DFT results

Calculations on SrCO3 (space group P21/m) with DFT (LDA) yield a mean atomic volume of 12.5 Å^3/atom. Measurements on SrCO3 (Pnma) find a volume of 12.76 Å³/atom (diffraction).

Calculations on ordered MgS0.8Te0.2 (space group I-4m2) (+1.5% biaxial strain in the (001) plane) with mBEEF yield an energy difference ΔE with respect to the unstrained lattice of 1.828 meV/atom and an average in-plane stress (tensile positive) of 0.792 GPa.

Calculations on GaAlB2N4 (space group R3m) (+2% biaxial strain in the (0001) plane, other dimensions held) with r2SCAN50 yield a calculated band gap E_g of 7.06 eV.

Calculations on LaYO4 (space group P1) with MS0 yield a formation energy from the elements of -3.14 eV atom⁻¹.